Crystal & Space group & System & Functional & Work function [eV] & experiment \\
\hline
rock-salt NbC & Fm-3m & (001) surface, 13.5 Å film & DFT-PBE & 3.6 & NbC (Fm-3m): work function = 4.1 eV \\
TiW$_2$(100) & Fmmm & 6.3 Å slab & DFT-PBEsol & 4.0 & - \\
TiGeSi(100) & Fdd2 & 4.9 Å slab & DFT (LDA) & 4.8 & - \\
nickel(311) & - & 11.4 Å slab & DFT-PBE & 4.3 & Ni (Fm-3m): work function = 4.9 eV (photoelectric) \\
TaMo2 & Fmmm & (100) surface, 6.3 Å film & DFT-PBEsol & 4.0 & - \\
cupric oxide(101) & P4$_2$/mmc & 5.0 Å slab & DFT-PBE & 5.6 & CuO (C2/c): work function = 5.34 eV (photoemission) \\
WGe(001) & P2$_1$3 & 12.5 Å slab & DFT (r2SCAN) & 4.4 & - \\
CoNiAs$_2$(001) & Pnnm & 5.4 Å slab & DFT-PBEsol & 4.9 & - \\